SrAsFeSnO6 in R3; PET-OMat-S (machine-learned potential); Hill shear modulus: 42.36 GPa; Hill-averaged Young's modulus: 107.6 GPa; elastic stiffness constant C11: 153.3 GPa; elastic stiffness constant C12: 72.67 GPa; elastic stiffness constant C13: 31.72 GPa; elastic stiffness constant C33: 132.7 GPa
AlGaP2 in P-4m2; SevenNet-l3i5 (machine-learned potential); Hill shear modulus: 40.65 GPa; Hill-averaged Young's modulus: 104.3 GPa; elastic stiffness constant C11: 143.5 GPa; elastic stiffness constant C12: 33.71 GPa; elastic stiffness constant C13: 62.53 GPa; elastic stiffness constant C33: 114.9 GPa
SrHgPBr in Pmm2; MACE-MPA-0+D3(BJ) (machine-learned potential); Hill shear modulus: 15.62 GPa; Hill-averaged Young's modulus: 40.14 GPa; polycrystalline Poisson's ratio ν (Hill average): 0.285; aggregate compressional wave velocity V_P: 3.093 km/s; polycrystalline transverse sound velocity: 1.697 km/s; θ_D from elastic constants: 180.2 K
GaAlNP in P3m1; DFT-PBEsol (remark: doubtful); Hill shear modulus: 56.97 GPa; Hill-averaged Young's modulus: 147.2 GPa; elastic stiffness constant C11: 191.5 GPa; elastic stiffness constant C12: 92.00 GPa; elastic stiffness constant C13: 62.50 GPa; elastic stiffness constant C33: 248.6 GPa
SrHfO3 in Pm-3m, on the lattice of SrRuO3; DFT-PBEsol; Hill shear modulus: 142.9 GPa; Hill-averaged Young's modulus: 371.6 GPa; elastic stiffness constant C11: 657.1 GPa; elastic stiffness constant C12: 137.1 GPa; elastic stiffness constant C44: 93.45 GPa [observed: unstrained SrHfO3 (orthorhombic perovskite, Pnma): shear modulus 87.9 GPa (ceramic, 298 K, 91% dense, ultrasonic pulse-echo), Young's modulus 220 GPa (ceramic, 298 K, 91% dense, ultrasonic pulse-echo)]
NaFeAsO4 in Pnma; SevenNet-0 (machine-learned potential) (remark: not the ground state); Hill shear modulus: 25.75 GPa; Hill-averaged Young's modulus: 68.44 GPa; polycrystalline Poisson's ratio ν (Hill average): 0.329; aggregate compressional wave velocity V_P: 5.044 km/s; polycrystalline transverse sound velocity: 2.545 km/s; θ_D from elastic constants: 361.4 K
GeHfO4 in Cmmm; SevenNet-l3i5 (machine-learned potential); Hill shear modulus: 107.5 GPa; Hill-averaged Young's modulus: 275.6 GPa; polycrystalline Poisson's ratio ν (Hill average): 0.282; aggregate compressional wave velocity V_P: 6.748 km/s; polycrystalline transverse sound velocity: 3.721 km/s; θ_D from elastic constants: 551.3 K
Sc3InAl4N8 in R-3m; PET-MAD-S 1.6+D3(BJ) (machine-learned potential); Hill shear modulus: 172.1 GPa; Hill-averaged Young's modulus: 413.0 GPa; elastic stiffness constant C11: 470.3 GPa; elastic stiffness constant C12: 118.2 GPa; elastic stiffness constant C13: 87.09 GPa; elastic stiffness constant C33: 538.4 GPa
GaBP2 in P-6m2; rVV10; Hill shear modulus: 24.54 GPa; Hill-averaged Young's modulus: 63.33 GPa; elastic stiffness constant C11: 228.2 GPa; elastic stiffness constant C12: 111.8 GPa; elastic stiffness constant C13: 3.04 GPa
ScAl2B5As8 in Cm; PET-OMAD-S (machine-learned potential); Hill shear modulus: 43.11 GPa; Hill-averaged Young's modulus: 109.6 GPa; polycrystalline Poisson's ratio ν (Hill average): 0.271; aggregate compressional wave velocity V_P: 5.430 km/s; polycrystalline transverse sound velocity: 3.043 km/s; θ_D from elastic constants: 393.9 K
LaNiLi in P-62m; PET-OMat-S (machine-learned potential); Hill shear modulus: 18.20 GPa; Hill-averaged Young's modulus: 48.06 GPa; elastic stiffness constant C11: 62.42 GPa; elastic stiffness constant C12: 27.07 GPa; elastic stiffness constant C13: 39.01 GPa; elastic stiffness constant C33: 73.02 GPa
rock-salt PbSe in Fm-3m; DFT-r2SCAN; Hill shear modulus: 29.57 GPa; Hill-averaged Young's modulus: 74.52 GPa; elastic stiffness constant C11: 128.3 GPa; elastic stiffness constant C12: 13.48 GPa; elastic stiffness constant C44: 18.32 GPa [observed: shear modulus 25.3 GPa (rock salt, ultrasonic sound velocity), Young's modulus 64.3 GPa (polycrystal, resonant ultrasound spectroscopy), C11 124 GPa (cubic), C12 19.3 GPa (300 K), C44 15.91 GPa (298 K)]
diamond-cubic Ge in Fd-3m; DFT-r2SCAN; Hill shear modulus: 54.93 GPa; Hill-averaged Young's modulus: 131.9 GPa; elastic stiffness constant C11: 127.6 GPa; elastic stiffness constant C12: 46.18 GPa; elastic stiffness constant C44: 67.13 GPa [observed: shear modulus 53 GPa, Young's modulus 131.1 GPa (298 K), C11 129 GPa (diamond), C12 48.26 GPa (diamond, single crystal, 298 K, adiabatic), C44 66.7 GPa (diamond, 298 K)]
TiNbCo6 in P-6m2; MACE-MPA-0 (machine-learned potential); Hill shear modulus: 78.34 GPa; Hill-averaged Young's modulus: 208.4 GPa; elastic stiffness constant C11: 343.4 GPa; elastic stiffness constant C12: 164.0 GPa; elastic stiffness constant C13: 128.2 GPa; elastic stiffness constant C33: 321.4 GPa
Al3BAs4 in P-43m; PBE+D4; Hill shear modulus: 50.85 GPa; Hill-averaged Young's modulus: 126.2 GPa; elastic stiffness constant C11: 129.7 GPa; elastic stiffness constant C12: 57.21 GPa; elastic stiffness constant C44: 63.79 GPa
Ga6P3As2Sb in P1; MACE-MPA-0+D3(BJ) (machine-learned potential); Hill shear modulus: 38.93 GPa; Hill-averaged Young's modulus: 99.84 GPa; polycrystalline Poisson's ratio ν (Hill average): 0.282; H_V (empirical estimate): 5.879 GPa; aggregate compressional wave velocity V_P: 5.139 km/s; polycrystalline transverse sound velocity: 2.831 km/s